First-principles data

pyrochlore indium germanate, tin substituting for indium, site fraction 1/8 by LAK (remark: doubtful: it includes the strain energy of another functional's geometry) → energy of substitution 1.95 eV
ordered CuIn0.5Ga0.5O2 in C2/m, neutral vacant copper site, 32-atom supercell by r²SCAN → average outward relaxation of the first-neighbor shell around the defect 0.033 Å, max. displacement of host atoms 0.092 Å
ordered Hf0.5Zr0.5N in P-6m2 by GGA-PBEsol → N(E) within ~0.2 eV of EF 0.259 states/eV per atom, polycrystalline shear modulus in the Voigt-Reuss-Hill approximation 166.1 GPa, E_VRH 414.5 GPa, elastic modulus C11 528.6 GPa, elastic modulus C12 152.2 GPa, elastic modulus C13 135.6 GPa
WTaTe4 in P-6m2, neutral O interstitial, 24-atom cell, from the pure elements by rev-vdW-DF2 → defect formation enthalpy ΔHf -2.50 eV
ordered Ge0.5Si0.5O2 (100) in P-421m, 8.6 Å slab by GGA-PBEsol → calculated bandgap 2.97 eV
2H-WS2 in P63/mmc, sheet, 1 layer by PET-OMat-S (machine-learned potential) (remark: doubtful: it includes the strain energy of another functional's geometry) → ΔHf -0.83 eV atom⁻¹
SnSi2O6 in C2, indium substituting for tin, site fraction 1/4 by GGA-PBE → calculated maximum gap around the Fermi energy 3.268 eV, calculated energy of the lowest unoccupied state relative to the highest occupied state 0.000 eV
ordered Sn0.5Ge0.5Te in Cm by GGA-PBEsol → average volume per atom 28.5 Å³/atom
MnZn intermetallic in Pm-3m, (110) slab, 12.5 Å slab by GGA-PBE → N(E) within ~0.2 eV of EF 0.739 states/eV per atom, spin polarisation of the electronic states near the Fermi level -53.56 %, largest local spin magnetic moment μ_spin 3.324 μB
alpha-GeSe in Pnma, sheet, 3 layers by LDA → calculated smallest valence-to-conduction band gap at the same k-point 0.866 eV [experimental value: GeSe (Pnma): smallest direct gap = 1.52 eV (nanostructure, 4 layers, diffuse reflectance)]
ordered GaP0.75As0.25 in R3m, tin substituting for phosphorus (site 1 of 3), site fraction 1/12 by GGA-PBE (remark: doubtful: the moment doesn't fit the electron count, so bands are partly filled on this k-mesh) → net spin magnetisation per cell 0.555 μB, largest local spin magnetic moment μ_spin 0.086 μB
ordered Hf1.5Zr0.5CN in Pm, neutral vacant nitrogen site (next to 4 Hf and 2 Zr), 32-atom supercell, referenced to the pure elements by GGA-PBEsol → defect formation enthalpy ΔHf 3.43 eV
Sr2TiSnO6 in I4/m, (100) surface, 5.6 Å film by r²SCAN → ionization potential (IP) 5.64 eV
ordered InSe0.75S0.25 in Cm by LDA → calculated smallest valence-to-conduction band gap at the same k-point 0.158 eV
W2MoS5Se in Cm, two-dimensional crystal, thickness 1 layer by PET-MAD-S 1.6+D3(BJ) (machine-learned potential) → ΔHf -0.88 eV atom⁻¹
ordered Mg0.2Zn0.8O in I4/mmm by r2SCAN+D3(BJ)-ATM (remark: doubtful: it includes the strain energy of another functional's geometry) → ΔHf -1.85 eV atom⁻¹
TiWAl6 intermetallic in P4/mmm, neutral tungsten-on-titanium antisite defect, 32-atom supercell by RPBE → N(E) within ~0.4 eV of EF 0.351 states/eV per atom
Ga5AlP2As4 in Pm by GGA-PBEsol → a 6.845 Å, unit-cell parameter b 3.953 Å, c 9.676 Å
TiW3Fe8 in P3m1 by PET-OMat-S (machine-learned potential) → average volume per atom 12.2 Å³/atom
ordered SnS1.75Se0.25 in Pm, bismuth substituting for tin (site 4 of 4), site fraction 1/8 by r2SCAN+D3(BJ) (remark: doubtful: the moment doesn't fit the electron count, so bands are partly filled on this k-mesh) → calculated maximum gap around the Fermi energy 0.254 eV, calculated energy of the lowest unoccupied state relative to the highest occupied state 0.000 eV
ZrVS4 in Pc by LDA (remark: doubtful: it includes the strain energy of another functional's geometry) → ΔHf -1.31 eV atom⁻¹
PtNiSi2 (platinum nickel silicide) in Pmn21, (100) slab, 5.2 Å slab by GGA-PBEsol → WF 4.78 eV
ordered AlP0.5As0.5 (11-20) in P3m1, 7.8 Å slab by GGA-PBEsol → ionization potential (IP) 5.70 eV
TaCo2Cu intermetallic in P3m1, (11-20) slab, 4.0 Å slab by GGA-PBE → N(E) within ~0.2 eV of EF 0.971 states/eV per atom, spin polarisation of the electronic states near the Fermi level -34.72 %, largest local spin magnetic moment μ_spin 1.903 μB
beta-gallium selenide in P63/mmc, two-dimensional crystal, thickness 1 layer by HSE06+D3(BJ) → calculated bandgap 2.95 eV [experimental value: GaSe (P63/mmc): band gap = 2.3 eV (film, 3 layers, 77 K, scanning tunnelling spectroscopy)]
ordered Sn0.5Ge0.5O2 (100) in Cmmm, 12.9 Å slab by HSE → E_vac − E_CBM 6.87 eV
AlB3N4 in Pm, neutral N vacancy (site 1 of 4), 32-atom cell by LDA → calculated maximum gap around the Fermi energy 1.992 eV, calculated energy of the lowest unoccupied state relative to the highest occupied state 0.082 eV
PdNiGe2 in P21/m by GGA-PBE → average volume per atom 15.4 Å³/atom
C14 SrMg2 (10-10) in P63/mmc, 16.8 Å slab by GGA-PBE → WF 2.80 eV
ordered Sb2Se0.5Te2.5 in P2/m by PBE+D3(BJ) → average volume per atom 30.6 Å³/atom
Ga5AlSb6 (gallium aluminum antimonide) in Cm by GGA-PBE → avg. distance from Sb to its 4 NNs 2.693 Å
IrPd2NiGe2 (iridium palladium nickel germanide) in P-4m2, (001) slab, 6.4 Å slab by optB88-vdW → WF 4.82 eV